First-principles data

Task: estimate the TM result for Hf2Zr3TiN6 (P-62m).
Answer: volume 11.4 Å³ per atom

Q: What does GGA-PBEsol give for YSbO₄ (Cmmm, #65)?
A: The volume is 13.3 Å³ per atom.

Task: estimate the HSE06+D3(BJ) result for C6N4 (P21/c) (at 0.5 GPa).
Answer: volume 14.8 Å³ per atom

Task: estimate the revTPSS result for ZrSiC₂ (P3m1, #156) (pressure: 2.5 GPa).
Answer: volume 13.1 Å³ per atom

Q: What does LDA give for TiCu₃ (P4/mmm, #123)?
A: The volume is 11.9 Å³ per atom.

Q: What does r²SCAN give for Ti₂NbAlC₂ (P6₃mc, #186)?
A: The volume is 12.9 Å³ per atom.

Q: What does rev-vdW-DF2 give for Rb₂LiIrBr₆ (P-3m1, #164) (+2.4% biaxial strain parallel to (11-20))?
A: The volume is 30.9 Å³ per atom.

Task: estimate the CHGNet 0.3.0 (machine-learned potential) result for wolframite indium orthoniobate.
Answer: volume 12.7 Å³ per atom
When it is measured, the volume is 11.96 Å³/atom (diffraction).

Q: What does SCAN give for CdHgTe₂ (R3m, #160)?
A: The volume is 34.5 Å³ per atom.

Q: What does r²SCAN give for LiNbRhIn (F-43m, #216)?
A: The volume is 15.7 Å³ per atom.

Task: estimate the r²SCAN result for Mn₂InB₂ (Cmmm, #65).
Answer: volume 10.3 Å³ per atom

Q: What does PET-OMAD-S (machine-learned potential) give for Li4CaN2 (I41/amd)?
A: The volume is 12.6 Å³ per atom.

Task: estimate the LDA result for P-Ti₃AlC.
Answer: volume 13.9 Å³ per atom

Q: What does HSE give for MgAg₂GeSe₄ (I-42m, #121)?
A: The volume is 26.1 Å³ per atom.

Q: What does r²SCAN give for FrOsF₆ (R-3m, #166) (-1% biaxial strain parallel to (10-10))?
A: The volume is 19.4 Å³ per atom.

Task: estimate the MACE-MPA-0 (machine-learned potential) result for Zr4RhCu (Cmmm).
Answer: volume 19.4 Å³ per atom

Task: estimate the HSE result for CuNbO₃ (C2/m, #12) (-1% biaxial strain parallel to (001)).
Answer: volume 13.8 Å³ per atom
Measurements on unstrained CuNbO3 (C2/m) find a volume of 13.54 Å³/atom (diffraction).

Q: What does GGA-PBEsol give for BaZn₃Ga (I4mm, #107)?
A: The volume is 21.1 Å³ per atom.

Q: What does HSE give for LaIr (C2/m, #12)?
A: The volume is 30.8 Å³ per atom.

Task: estimate the LDA result for GaAl₂N₃ (I-4m2, #119) (pressure: 3 GPa).
Answer: volume 10.5 Å³ per atom

Q: What does EAM (force field) give for TiTaW₂ (F-43m, #216)?
A: The volume is 16.8 Å³ per atom.

Task: estimate the optPBE-vdW result for α-hexaboron monoxide (pressure: 6 GPa).
Answer: volume 7.2 Å³ per atom
In experiments on B6O (R-3m) at ambient pressure, the volume is 7.34 Å³/atom (diffraction).

Q: What does rVV10 give for KNaO (P4/nmm, #129)?
A: The volume is 16.6 Å³ per atom.

Task: estimate the LAK result for Y4N3 (Pm-3m).
Answer: volume 17.3 Å³ per atom

Task: estimate the GGA-PBEsol result for Mo₃CuAl₂ (P2/m, #10).
Answer: volume 14.4 Å³ per atom

Task: estimate the GFN1-xTB (tight binding) result for B₂PAs (P-4m2, #115) (-1.5% biaxial strain parallel to (100)).
Answer: volume 12.2 Å³ per atom

Q: What does r²SCAN give for titanium orthosilicate (F-43m, #216) (-1.5% biaxial strain parallel to (001))?
A: The volume is 20.4 Å³ per atom.

Q: What does r2SCAN+rVV10 give for KRbCdSnCl₆ (R3, #146)?
A: The volume is 29.3 Å³ per atom.

Task: estimate the GGA-PBEsol result for RhNiAl₂ (Pmma, #51).
Answer: volume 12.5 Å³ per atom

Q: What does GGA-PBEsol give for PbGe₂Si₅ (Pmm2, #25)?
A: The volume is 22.7 Å³ per atom.

Q: What does r²SCAN give for Au₂SnSb (R-3m, #166) (+0.75% biaxial strain parallel to (11-20))?
A: The volume is 23.2 Å³ per atom.

Q: What does HSE give for iron tetraphosphide (C222₁, #20)?
A: The volume is 13.9 Å³ per atom.
In experiments on FeP4 (C2221), the volume is 14.13 Å³/atom (diffraction).